vdW-DF3-opt2 predicts that monoclinic KBaN₂H₃ [P2₁/m, No. 11] has an atomic volume of 14.8 Å3/atom.
As measured, AlBO3 (R-3c) has a volume of 7.91 Å³/atom (diffraction). r²SCAN predicts that calcite-type aluminum orthoborate has an atomic volume of 7.9 Å3/atom.
HSEsol predicts that rhombohedral Hg₂₆SiCS₂₆ [R3m, No. 160] has an atomic volume of 24.4 Å3/atom.
In experiments on GdVO4 (I41/amd), the volume is 13.86 Å³/atom (293 K, diffraction). HSE predicts that zircon gadolinium vanadate has an atomic volume of 13.7 Å3/atom.
Experimentally, Th (Fm-3m) has a volume of 32.86 Å³/atom (diffraction). r²SCAN gives Th [Fm-3m] an atomic volume of 32.0 Å3/atom.
r²SCAN gives BaNd2Sc2O7 [P42/mnm] an atomic volume of 14.3 Å3/atom.
Experiment gives LaNbO4 (C2/c) a volume of 13.95 Å³/atom (diffraction). r²SCAN gives LaNbO4 [I41/a] an atomic volume of 14.2 Å3/atom.
r2SCANh predicts that CuAl3SnAs4Se [P1] has an atomic volume of 23.4 Å3/atom.
r2SCAN+rVV10 predicts that triclinic YSiTe₃ [P1̄, No. 2] has an atomic volume of 33.7 Å3/atom.
r2SCAN+rVV10 predicts that tetragonal BeZn₂CdS₄ [I4̄2m, No. 121] has an atomic volume of 19.1 Å3/atom.
In the lab, InP (F-43m) shows a volume of 25.03 Å³/atom (diffraction). r2SCAN+rVV10 predicts that orthorhombic InP (indium phosphide) [Pnnm, No. 58] has an atomic volume of 26.4 Å3/atom.
r2SCAN+rVV10 predicts that orthorhombic Bi₅La₃O₈I₄Cl₄ [Pmm2, No. 25] has an atomic volume of 22.1 Å3/atom.
r2SCAN+rVV10 gives monoclinic RuCoSbTe₃ [P2₁, No. 4] an atomic volume of 21.2 Å3/atom.
r²SCAN gives triclinic Nb₇Ni₃O₂₀ [P1̄, No. 2] an atomic volume of 11.4 Å3/atom.
LDA gives trigonal TiHf₂Sc₃C₄ [P3̄m1, No. 164] an atomic volume of 14.2 Å3/atom.
Experimentally, YCu3Fe4O12 (Im-3) has a volume of 9.76 Å³/atom (300 K, diffraction). r2SCAN+U gives quadruple perovskite YCu3Fe4O12 [Im-3] an atomic volume of 10.0 Å3/atom.
r2SCAN+rVV10 gives trigonal Sn₂Cd₃TeI₄Br₄ [P3̄m1, No. 164] an atomic volume of 33.4 Å3/atom.
r²SCAN gives trigonal Tl₃₁InP₁₆O₅₆ [P3, No. 143] an atomic volume of 16.8 Å3/atom.
r²SCAN predicts that Rb2CoSi3O9 [P63/m] has an atomic volume of 12.9 Å3/atom.
r²SCAN predicts that rhombohedral MgPb₂CaO₆ [R3, No. 146] has an atomic volume of 13.2 Å3/atom.
r2SCAN+rVV10 predicts that tetragonal Zr₂N [I4₁/amd, No. 141] has an atomic volume of 16.3 Å3/atom.
r2SCAN+rVV10 gives tetragonal AlHg₂AgO₄ [P4̄2₁c, No. 114] an atomic volume of 14.2 Å3/atom.
r²SCAN predicts that cubic SnFeNb [F4̄3m, No. 216] has an atomic volume of 18.3 Å3/atom.
r²SCAN predicts that Ho6Ni13Ga3C [R-3m] (no spin) has an atomic volume of 14.5 Å3/atom.
r²SCAN predicts that ScPtGe [Pnma] has an atomic volume of 17.4 Å3/atom.
r²SCAN predicts that rhombohedral Na₄CaScP₃O₁₂ [R3c, No. 161] has an atomic volume of 12.7 Å3/atom.
r2SCAN+rVV10 gives GaAl3Te6 [P1] an atomic volume of 31.6 Å3/atom.
r2SCAN+rVV10 predicts that orthorhombic HfY₂CaRb₄O₈ [Cmce, No. 64] has an atomic volume of 16.3 Å3/atom.
r²SCAN gives rhombohedral V₄Mg₂B₉ [R3̄m, No. 166] an atomic volume of 9.2 Å3/atom.
HSE predicts that monoclinic SnHfO₃ [P2₁/c, No. 14] has an atomic volume of 15.8 Å3/atom.
r²SCAN predicts that cubic PbPdGe [P2₁3, No. 198] has an atomic volume of 22.5 Å3/atom.
As measured, Na5AlO4 (Pbca) has a volume of 13.29 Å³/atom (diffraction). r²SCAN gives orthorhombic Na₅AlO₄ (pentasodium aluminate) [Pmmn, No. 59] an atomic volume of 13.6 Å3/atom.